r2SCAN meta-GGA run on tetragonal ZnSr2N2 (space group I4/mmm, tetragonal), Sc at the Sr position, 1 in 10 finished: unit-cell edge length a = 3.795 Å, lattice parameter c = 12.68 Å, average nearest-neighbor distance at the 5-coordinate dopant site = 2.379 Å, relative variation of the volume per atom = -4.275 %
DFT-LDA run on SnSSe, F substituting for S in a sheet, 25% F (remark: doubtful) finished: work function = 5.38 eV
GGA-PBEsol run on indium(III) arsenide, (110)-oriented film, about 9 Å thick, with P for the outermost As finished: electron affinity = 4.23 eV
PBE+D3 run on CuAl2S4, neutral Al vacancy (4-fold site) in a sheet, 28-atom cell (remark: doubtful) finished: DOS near EF (about ±0.4 eV) = 0.556 states/eV per atom
Tersoff (force field) run on α-gallium(III) nitride (10-10) surface, 8.4 Å film finished: specific surface energy = 1.83 J m⁻²
GGA-PBE run on tetragonal ordered Hf0.25Zr0.5Ti0.25O2 (space group I-4, tetragonal), neutral Zr-site vacancy (4-fold site), 24-atom cell, from the pure elements finished: formation energy = 13.57 eV
GGA-PBE run on tetragonal lanthanum copper oxytelluride (space group P4/nmm, tetragonal) finished: calculated Eg = 1.23 eV; vs experiment: band gap = 2.31 eV (P4/nmm, 298 K, bulk)
GGA-PBEsol run on CuAu, (110)-oriented film, about 10 Å thick, with Ir for the outermost Au (remark: doubtful) finished: height difference Δz between the highest and lowest atoms = 7.958 Å
SevenNet-0 (machine-learned potential) run on rhombohedral GdNaSSe (space group R3m, rhombohedral) finished: GH = 20.61 GPa, Hill-averaged Young's modulus = 52.36 GPa, C11 = 77.20 GPa, C12 = 26.23 GPa, C13 = 21.88 GPa, C33 = 53.76 GPa
DFT-LDA run on B2 cobalt aluminide (1 1 0) surface, 12.1 Å film (remark: doubtful: it includes the strain energy of another functional's geometry) finished: specific surface energy = 2.69 J m⁻²
HSE06@PBE run on gallium(II) sulfide, 2D form finished: ionization energy = 6.71 eV
PBEsol+D3 run on hexagonal indium monotelluride (space group P6_3/mmc, hexagonal), 2D form, 1 layer finished: ionization energy = 5.26 eV
PET-OMat-S (machine-learned potential) run on In2GaAlO6 (space group R3), neutral Ga-on-Al antisite, 40-atom cell, from the pure elements finished: formation energy = 2.89 eV
DFT-LDA run on monoclinic ordered Mo0.5W0.5S2 (space group Cm, monoclinic) finished: harmonic average of the effective mass of holes over crystal directions = 0.668 m0
PBE+D3(BJ) run on rhombohedral MoAsF (space group R3m, rhombohedral) (remark: doubtful) finished: ε∞ (isotropic average) = 14.78, directionally averaged long-wavelength refractive index = 3.844
PBEsol+D3 run on cubic ordered InSb0.75As0.25 (space group P-43m, cubic), Hg at the In position, 1 in 16 (remark: doubtful: it includes the strain energy of another functional's geometry) finished: substitution energy = 0.74 eV
PET-OMAD-S (machine-learned potential) run on orthorhombic titanium monosilicide (0 1 0) surface (space group Cmmm, orthorhombic), 8.4 Å film finished: specific surface energy = 1.27 J m⁻²
GGA-PBE run on orthorhombic ordered PtGe0.25Si0.75 (space group Pmc2_1, orthorhombic) finished: unit-cell edge length a = 3.648 Å, cell length b = 12.12 Å, lattice parameter c = 5.706 Å
revPBE run on monoclinic GaAlO3 finished: calculated Eg = 3.33 eV; vs experiment: GaAlO3 (alloy, R-3c): band gap = 6.45 eV (film, XPS energy-loss onset)
PET-OMat-S (machine-learned potential) run on cubic AlPdLi2 (space group F-43m, cubic) finished: volume = 14.2 Å3/atom; vs experiment: volume = 13.72 Å³/atom (diffraction)
GGA-PBEsol run on cuprite dicopper oxide (1 1 1) surface, 5.0 Å film finished: electron affinity = 4.57 eV; vs experiment: Cu2O (Pn-3m): electron affinity = 3.1 eV (approximate value)
HSEsol run on silicon disulfide, 2D form finished: calculated largest eigenvalue gap in the neighborhood of the Fermi level = 4.587 eV, calculated HOMO-LUMO gap = 4.587 eV
HSE03 run on tetragonal AgLi3Cl3Br (1 0 0) surface (space group I4mm, tetragonal), 12.9 Å film finished: calculated Eg = 3.83 eV
PW91 run on monoclinic ordered Hf0.25Ti0.75N (0 1 0) surface (space group C2/m, monoclinic), 7.7 Å film finished: calculated Eg = 0.00 eV
GGA-PBE run on triclinic Ga6AlScO12 (space group P1, triclinic), neutral O-site vacancy (site 3 of 12), 40-atom cell, from the pure elements finished: formation energy = 3.78 eV
rev-vdW-DF2 run on rhombohedral TaHfC2 (11-20) surface (space group R-3m, rhombohedral), 9.7 Å film finished: work function = 4.05 eV
DFT-LDA run on PdNiGeSi (space group Pmn21), (100) surface, 3.4 Å film (remark: doubtful: it includes the strain energy of another functional's geometry) finished: specific surface energy = 1.70 J m⁻²
DFT-LDA run on boron carbide (B13C2), neutral B-site vacancy (next to 2 C), 30-atom cell, C-rich (remark: doubtful: it includes the strain energy of another functional's geometry) finished: formation energy = 1.09 eV
GGA-PBE run on tetragonal Al11Ni2TaTi2 (space group P4mm, tetragonal) finished: unit-cell edge length a = 3.900 Å, lattice parameter c = 15.87 Å
revPBE run on η2-CuAl (1 0 0) surface, 10.9 Å film finished: DOS near EF (about ±0.2 eV) = 0.318 states/eV per atom
rev-vdW-DF2 run on hexagonal WTaS4 (space group P-6m2, hexagonal), Al at the W position, 1 in 4 finished: substitution energy = 2.58 eV
GGA-PBEsol run on monoclinic MnMg2B6 (0 0 1) surface (space group C2/m, monoclinic), 12.3 Å film finished: net magnetic moment μ = 0.26 μB per atom